Computed values

Crystal & Space group & Case & Method & Remark & Result & measured \\
\hline
Dy3Mn7BC & P6_3/mmc & - & DFT (PBE) & 4f levels left out & calculated band gap on the k-point mesh, which may exceed the true gap (0 if below 0.1 eV) 0.00 eV & - \\
iron (Fe) & Im-3m & Fmmm input geometry & DFT (PBEsol) & - & D(E) averaged from about 0.2 eV below to about 0.2 eV above EF 0.942 states/eV per atom; average Fermi velocity 4.115 10⁵ m/s; spin polarisation of the electronic states near the Fermi level 46.30 %; largest local spin magnetic moment μ_spin 2.125 μB; energy relative to bcc -2.96 meV/atom & ordered moment 2.2 μB (for Fe, neutron scattering) \\
SmVB4 & Pbam & - & DFT (PBE) & - & ΔEf -0.64 eV atom⁻¹ & - \\
lead zirconium tin oxide Pb2ZrSnO6 & I4/m & - & DFT-LDA & - & V/N 13.5 Å3/atom & - \\